First-principles data

NaAgSc2Te4 (space group P4/mmm); r2SCAN meta-GGA; atomic volume: 27 A^3/atom
Zn2GaAl3O8 (space group R-3m), neutral vacant Zn site (Va_{Zn}), 28-atom cell, from the pure elements; BLYP; formation energy E_f: 6.3 eV
Pb3Sn2SeTe4 (space group I4mm), (100) surface, 6.7 Å film; DFT (PBEsol); surface formation energy: 0.4 J/m^2
Cd3Mg5S5Se3 (space group Cm); DFT (PBE); theoretical density: 3.484 g/cm3; mean NN distance: 2.510 Å; unit cell dimension a: 27.99 Å; b: 4.176 Å; c-axis lattice parameter: 7.225 Å; conventional-cell β: 104.9 degrees
3R-gallium selenide, sheet, 2 layers; HSE06@PBE; calculated band gap: 2.2 eV; vs observed: GaSe (R3m): band gap = 3.5 eV (film, doped, 1 layer, 77 K, Scanning tunnelling spectroscopy)
rock-salt lithium chloride; MACE-MPA-0 (machine-learned potential); atomic volume: 17 A^3/atom; vs observed: volume = 17.00 Å³/atom (diffraction)
MgZnSe2 (space group R-3m), neutral H interstitial defect (H_{i}), 28-atom cell; r2SCAN meta-GGA; displacement d_max of the most displaced host atom: 0.378 Å
(10-11) SnGe2 surface (space group P-3m1), 10.3 Å film, hydrogen-capped; PBEsol+D3(BJ); CBM depth below vacuum: 4.3 eV
LuAl3 (space group P63/mmc), Cd substituting for Al, 1 in 18; r2SCAN meta-GGA; unit cell dimension a: 6.107 Å; c-axis lattice parameter: 4.619 Å; mean dopant-site bond length (CN = 12): 2.986 Å; volume change per atom: 1.195 %
AgTaO3 (space group R-3c), (11-20) surface, 11.0 Å film; DFT (PBEsol); IP: 5.7 eV
(001) diamond cubic silicon surface (space group Fd-3m), 8.2 Å film, hydrogen-capped; WC; IP: 5.1 eV
In2Al2AsSb3 (space group Pm); DFT (PBEsol); Voigt–Reuss–Hill shear modulus: 23.63 GPa; VRH Young's modulus: 61.16 GPa; maximum zone-centre vibrational frequency of the computational cell: 306.8 cm-1; Poisson's ratio (Voigt–Reuss–Hill average): 0.294; theoretical Vickers hardness (H_v, empirical model): 3.568 GPa; v_L (polycrystal): 4.030 km s⁻¹
delta-molybdenum mononitride (space group P6_3mc); DFT (PBE); unit cell dimension a: 5.747 Å; c-axis lattice parameter: 5.663 Å; vs observed: a = 5.725, c = 5.608 Å (hexagonal, N superlattice)
HfZrBr8 (space group P2); r2SCAN meta-GGA (remark: doubtful: it includes the strain energy of another functional's geometry); formation energy per atom: -1.8 eV/atom
WMoO6 (space group Pm), sheet, 2 layers; rev-vdW-DF2; calculated band gap: 0.7 eV
indium(I) iodide (InI) (space group Cmcm), (001) facet, 14.1 Å film; PET-OMAD-S (machine-learned potential); surface formation energy: 0.2 J/m^2
(110) RhCoAl2 surface (space group P4/mmm), 6.2 Å film; DFT (PBEsol) (remark: doubtful: it includes the strain energy of another functional's geometry); surface formation energy: 2.3 J/m^2
AsPTe3, neutral antisite Te on the P sublattice (Te_{P}) in a sheet, 30-atom cell; revPBE+D3(BJ); workfunction: 3.8 eV
Sn4S5Te3 (space group Cm); DFT (PBE); density of states within about 0.4 eV of the Fermi energy: 0.186 states/eV per atom
FeB-type titanium monosilicide (space group Pnma); PBE+D2 (remark: doubtful: it includes the strain energy of another functional's geometry); formation energy per atom: -0.8 eV/atom; vs observed: formation enthalpy = -39.2 kcal/mol (orthorhombic)
HfZrS2Se2 (space group P3m1), substitutional Cl impurity at the S site (Cl_{S}) (next to 3 Hf), under +1% of biaxial strain in the (0001) plane, 1 in 8; PBE+D3(BJ); unit cell dimension a: 3.709 Å; c-axis lattice parameter: 11.80 Å; mean dopant-site bond length (CN = 3): 2.675 Å; volume change per atom: 0.429 %
rutile SnO2 (space group P42/mnm), (001) surface, 6.4 Å film; revPBE+D3(BJ); CBM depth below vacuum: 6.4 eV; vs observed: SnO2 (P42/mnm): electron affinity = 4.8 eV
WC-type NbN (space group P-6m2); PBE+rVV10L; density of states within about 0.4 eV of the Fermi energy: 0.126 states/eV per atom
titanium dioxide (TiO2) (space group Imma), substitutional N impurity at the O site (N_{O}) (site 1 of 2), under +3% of biaxial strain in the (100) plane, 5% N; HSE03; calculated highest occupied to lowest unoccupied eigenvalue gap: 1.994 eV; net μ_spin per cell: 1 μB; largest local magnetic moment (spin contribution): 0.599 μB